DFT results

At the EAM (force field) level, Mg$_{3}$Zr$_{2}$ [R$\bar{3}$m] shows a lowest optical phonon frequency at Γ (imaginary shown as negative) of 58.76 cm-1.
At the PET-MAD-S 1.6 (machine-learned potential) level, Y$_{3}$Cu$_{2}$Ag [P4/mmm] shows a bulk modulus K of 69 GPa.
According to mTASK, PtAgC$_{4}$N$_{4}$ [Cmcm] has a calculated bandgap energy of 0.0 eV.
At the r2SCAN level, Rb$_{3}$LaF$_{6}$ [C2/m] shows an avg. 1NN shell distance (F site) of 2.329 Å.
According to r2SCAN, ordered Hg$_{0.8}$Zn$_{0.2}$S$_{0.2}$Se$_{0.8}$ [R3m] (on the lattice of Cd4ZnSSe4) has a lowest optical phonon frequency at Γ (imaginary shown as negative) of 14.41 cm-1.
According to r2SCAN+D3(BJ)-ATM, MgLa$_{2}$SiO$_{6}$ [R$\bar{3}$] has an ε$_{∞}$ (isotropic average) of 4.359, a directionally averaged long-wavelength refractive index of 2.088 and a birefringence Δn (n$_{e}$ − n$_{o}$) of -0.017.
At the HSE12s level, B2 quicklime shows a calculated bandgap energy of 4.9 eV. In experiments on CaO (Fm-3m), the band gap is 6.9 eV (direct, optical).
According to r2SCAN+D3(BJ), SnTi$_{2}$S$_{2}$Se$_{4}$ [C2] has a mean atomic volume of 23 Å³/atom.
According to PBEsol, NiPt$_{5}$Cu$_{4}$Ga$_{2}$ [C2/m] has a bulk modulus K of 216 GPa.
According to HSE06, ordered Mg$_{0.25}$Cd$_{0.75}$S$_{0.5}$Se$_{0.5}$ [R3m] (on the lattice of MgPb3S2Se2) has a calculated bandgap energy of 1.4 eV.
According to HSE06, ferroelectric lithium niobate [R3c] has a calculated bandgap energy of 5.0 eV. Experiment gives LiNbO3 (R3c) an optical gap of 3.83 eV (optical absorption).
At the PBEsol level, CsAuMgTe2 [Cmme] (+1.5% biaxial strain in the (010) plane) shows an elastic strain energy of 1.219 meV per atom and a mean in-plane normal stress in the tension-positive convention of 0.371 GPa.
At the DD-RSH-CAM+SOC level, CdGe$_{2}$Cl$_{6}$ [C2/m] shows a calculated minimum direct band gap of 5.077 eV.
At the PBEsol level, ZnSiPAs [I2$_{1}$2$_{1}$2$_{1}$] shows an E$_{f}$ of -0.2 eV atom⁻¹.
At the LDA level, Hf$_{2}$N$_{2}$O [I4/mmm] shows an E$_{f}$ of -2.5 eV atom⁻¹.
At the optB86b-vdW level, Ta [Im-3m] shows a DOS within ~0.2 eV of E$_{F}$ of 1.362 states/eV per atom, a mean magnitude of the group velocity on the Fermi surface of 5.929 10⁵ m/s, a directionally averaged bare plasma frequency of 8.919 eV and a ρ$_{0λ}$ averaged over transport directions of 4.206 10⁻¹⁶ Ω m². As measured, it has a plasma energy of 6.2 eV.